First-principles data

carborundum (Cm) | PET-OMat-S (machine-learned potential) | volume per atom 10.7 A^3/atom [lab value: SiC (51-layer polytype, R3m): volume = 10.34 Å³/atom (diffraction)]
BeCo (Pm-3m) | PBE | volume per atom 8.7 A^3/atom [lab value: volume = 8.85 Å³/atom (diffraction)]
LaLuO2S (P3m1), -0.75% biaxial strain in the (0001) plane | SevenNet-l3i5 (machine-learned potential) | volume per atom 21.4 A^3/atom
Cr2WMoN4 (P3m1) | PBE | volume per atom 9.2 A^3/atom
TaNi3Cu3Ga (Pmmm), at a pressure of 4 GPa | PBEsol | volume per atom 11.8 A^3/atom
Ba2SnTiO6 (Amm2) | PBE | volume per atom 14.2 A^3/atom
CoFe (R-3m) | PBEsol | volume per atom 10.3 A^3/atom [lab value: CoFe (Pm-3m): volume = 11.66 Å³/atom (diffraction)]
CuMnSb (I-4m2) | PBEsol | volume per atom 17.8 A^3/atom
Ti2MoAlC2 (P63mc), at a pressure of 7.5 GPa | RPBE | volume per atom 12.2 A^3/atom
tin(IV) oxide (P6222) | PBE+D3 | volume per atom 22.9 A^3/atom [lab value: SnO2 (P42/mnm): volume = 11.97 Å³/atom (diffraction)]
Mo3ReS8 (Imm2), (001) biaxial strain, ε = -1% | GFN1-xTB (tight binding) (remark: doubtful: it relaxed to a cell whose proportions differ from the given one's by over 8%) | volume per atom 17.5 A^3/atom
HgSiO3 (R32) | PBE+D3 | volume per atom 11.0 A^3/atom
HoAgTe2 (I41/amd) | MACE-MPA-0 (machine-learned potential) | volume per atom 30.2 A^3/atom
Ga6AlAs6Sb (Cm), (001) biaxial strain, ε = -0.8% | PBEsol | volume per atom 23.6 A^3/atom
Ti2W2IrCu3 (I4mm) | MACE-MPA-0 (machine-learned potential) | volume per atom 14.4 A^3/atom
CoCu (P4/nmm) | EAM (force field) | volume per atom 11.5 A^3/atom
Rb2ClBr (P4/mmm), (001) biaxial strain, ε = -1.5% | PET-OMAD-S (machine-learned potential) | volume per atom 30.8 A^3/atom
Ta10Ge3Si3 (Fmm2), [001] axis strained uniaxially by +2% | PET-OMat-S (machine-learned potential) | volume per atom 16.6 A^3/atom
LiBiTi2O6 (P4/mmm) | PBE | volume per atom 11.8 A^3/atom
VHf7Si8 (Pmmm) | PBEsol | volume per atom 16.5 A^3/atom
Sc2SeTe2 (R-3m) | LDA | volume per atom 25.3 A^3/atom
Au2PdInSn4 (P2/m), (001) biaxial strain, ε = +1.5% | r2SCAN | volume per atom 24.0 A^3/atom
4H-germanium (P63/mmc) | PBE | volume per atom 24.0 A^3/atom [lab value: Ge (Fd-3m): volume = 22.64 Å³/atom (298 K, diffraction)]
Li4AgF5 (R-3m) | LDA | volume per atom 8.7 A^3/atom
Ba2TiNbSe6 (P-3m1) | PBE | volume per atom 27.3 A^3/atom
beta-indium(II) selenide | r2SCAN+D4 | volume per atom 29.9 A^3/atom
Na2HgI4 (I-4), (001) biaxial strain, ε = -1% | PBEsol | volume per atom 41.6 A^3/atom
ZnGeSi2N4 (I-4), at 6 GPa | PBE | volume per atom 11.2 A^3/atom
TiMoS3 (P21/m), (001) biaxial strain, ε = -1.5% | MACE-MPA-0 (machine-learned potential) | volume per atom 16.6 A^3/atom
ReMoO5 (Cc), at a pressure of 4 GPa | SevenNet-0 (machine-learned potential) | volume per atom 11.6 A^3/atom
VSe4 (C2/c) | LDA | volume per atom 21.3 A^3/atom
ThAu (Cmcm), (001) biaxial strain, ε = +1.5% | r2SCAN | volume per atom 26.4 A^3/atom